DFT results

Mg3Y6O2N2H2Se6 in P-1 by r2SCAN => volumetric mass density 4.88 g/cm^3, energy above the convex hull of competing phases 34 meV/atom, cohesive energy of the solid 5.15 eV/atom
SmAlO3 in Pnma, interstitial K by r²SCAN, against HSE06's band edges (remark: 4f levels left out) => defect donor level below the conduction band edge 1.43 eV, deepest defect level measured from the nearest band edge 1.43 eV
TiZn2O4 in R-3 by HSE06 => volume per atom 13.9 Å³ per atom [expt.: TiZn2O4 (P4322): volume 10.81 Å³/atom (diffraction)]
LN-type TiZnO3, interstitial H atom (H_i) by the study of a defect (r²SCAN, against HSE06's band edges, with one trapped carrier's self-interaction removed) => formation energy of the defect with the Fermi level at mid-gap, under growth conditions that favour it 0.49 eV
SnAlPt4Ge2 in Cmc2_1, (110) surface plane by r2SCAN => specific surface energy 0.99 J/m^2
Sr5Ir4As4Br2F4 in I4mm by r²SCAN+rVV10 => modulus of rigidity (G) 36 GPa, elastic modulus 92 GPa
AlCaLiN2 in P2/m, (101) surface plane by r2SCAN => specific surface energy 0.99 J/m^2
Ga4ScN5 in R3m by r2SCAN => volumetric mass density 5.64 g/cm^3, energy above the convex hull of competing phases 87 meV/atom, cohesive energy of the solid 4.78 eV/atom
GeSeS in P2_1/c by DD-r²SCANH with spin-orbit coupling => DD-r²SCANH Eg(min. direct) − Eg(fundamental) 0.33 eV
BaCN2 in I4/mcm by r2SCAN => self-trapping energy for holes 0.26 eV, single-particle level of the hole polaron measured from the VBM 0.86 eV
NiLaSi2 in Cmcm, (001) surface plane, NM calculation by LDA => work function 3.98 eV
Fe4HfSc in F-43m by r2SCAN => volume per atom 14.5 Å³ per atom